1. TiRhAg in C2/c: r2SCAN+SOC mean atomic volume 15 Å3/atom
2. TiNbAl6 in Cmmm, no. 65: DFT-PBEsol (remark: without LO-TO splitting) top zone-centre optical mode 385 cm-1
3. YHfPt4Ge2 in P-6m2, no. 187: DFT-PBEsol frequency of the lowest Γ-point optical mode (negative values denote imaginary frequencies) 61.66 cm-1, basal-plane resistivity due to electron-phonon scattering at 300 K 10.36 uOhm cm, c-axis resistivity due to electron-phonon scattering at 300 K 152.8 uOhm cm, e-ph coupling constant 0.191, electronic MFP λe (T = 300 K) 16.98 nm
4. RbLaSnBr6 in P312, +1% biaxial strain in the (11-20) plane: DFT-r2SCAN (remark: without LO-TO splitting) top zone-centre optical mode 164 cm-1
5. PbPtO4 in Cmmm, no. 65: DFT-PBEsol E_f -0.7 eV/atom
6. ZnWO4 in P2/c, no. 13, +2.4% strain applied along the [001] axis: evGW0@r2SCAN theoretical bandgap energy 4.9 eV
7. TiSnS2Te2 in C2, no. 5: B3LYP theoretical lowest direct bandgap 2.145 eV
8. Ca2MgSe3 in P-3m1, no. 164, lattice fixed to that of Ca2MgS3: MN12-SX theoretical bandgap energy 3.0 eV
9. Al3As2P in Imm2: DFT-PBEsol (remark: doubtful) me* 0.31 m₀
10. WAlN2 in P3m1, no. 156: DFT-PBEsol (remark: without LO-TO splitting) top zone-centre optical mode 766 cm-1
11. NaIn2BiI6 in R3, no. 146: PET-MAD-S 1.6 (machine-learned potential) bulk modulus 13 GPa
12. ZnInAsSe in R3m, no. 160, under biaxial strain of +0.5% in the (0001) plane: ωB97X (remark: doubtful: the run may have ended in a false, metastable or unconverged electronic or spin state) theoretical lowest direct bandgap 5.075 eV
13. Sr4PbTeSe4 in I4/m, no. 87: r2SCAN+rVV10 theoretical bandgap energy 2.1 eV
14. InAl2 in R-3m: MACE-MPA-0 (machine-learned potential) frequency of the lowest Γ-point optical mode (negative values denote imaginary frequencies) 127.9 cm-1
15. Na2YBiTe3Se in Pm, no. 6: DFT (LDA) (remark: doubtful) me* 0.19 m₀
16. Sc2AgSn in Fm-3m: DFT-PBEsol E_f -0.5 eV/atom
17. MoN in P63/mmc, -1.2% biaxial strain in the (11-20) plane: DFT-r2SCAN density of states within about 0.2 eV of the Fermi energy 0.355 states/eV per atom, strain energy 7.111 meV per atom, mean in-plane stress σ∥ (positive = tensile) -9.659 GPa
18. Na2Mg2SbAs in P4/nmm, no. 129, superlattice with a 2 + 2 repeat: DFT (LDA) me* 0.10 m₀
19. LaIrRh in Imma, no. 74: HISS mean atomic volume 19 Å3/atom
20. Li2TlPBr6 in R-3: DFT-HSE06 theoretical lowest direct bandgap 2.938 eV
21. WTaAl10 in P312: DFT-HSE06 density of states within about 0.4 eV of the Fermi energy 0.244 states/eV per atom
22. Y3AgAl5 in P-62m: PET-MAD-S 1.6 (machine-learned potential) second-order elastic constant C44 62.92 GPa, Voigt-Reuss-Hill Poisson ratio ν_VRH 0.232, polycrystalline longitudinal sound velocity 5.493 km/s, transverse wave speed cT in a polycrystalline solid 3.246 km/s, elastic-constant Debye temperature TD 387.2 K
23. FrInO2 in I-42d, no. 122: DFT-r2SCAN (remark: without LO-TO splitting) top zone-centre optical mode 687 cm-1
24. V2CuS4 in Imm2, no. 44, pressure: 10 GPa: DFT-PBEsol (remark: without LO-TO splitting) top zone-centre optical mode 497 cm-1
25. Ta2Nb3CN4 in P-6m2, no. 187: DFT-HSE06 theoretical bandgap energy 0.0 eV
26. Pb2Sn4TeSe5 in C2, no. 5: DFT-r2SCAN (remark: doubtful: the cells may differ in a second way, such as a distortion that only some of them made, so their differences needn't come from the stated change) mean atomic volume 29 Å3/atom
27. VMoF6 in R-3, +2.25% uniaxial strain along [11-20]: HISS net magnetization 0.6 μ_B/atom
28. pyrochlore Lu2V2O7, +1.2% strain applied along the [110] axis: MACE-MPA-0 (machine-learned potential) (remark: without LO-TO splitting) top zone-centre optical mode 649 cm-1
29. MgPtAs in F-43m, no. 216: N12 E_f -0.5 eV/atom
30. HfSeTe in P-3m1, no. 164: optB88-vdW (remark: without LO-TO splitting) top zone-centre optical mode 206 cm-1
31. w-BN, under biaxial strain of +1% in the (11-20) plane: DFT-r2SCAN mean atomic volume 6 Å3/atom; vs expt.: unstrained BN (F-43m): volume = 5.91 Å³/atom (diffraction)
32. PbP in R3m: r2SCAN+rVV10 crystallographic density Dx 7.050 g cm⁻³, nearest-neighbor distance averaged over all atoms 2.647 Å, unit cell dimension a 4.075 Å, average of the 4 shortest interatomic distances from the Pb site 2.751 Å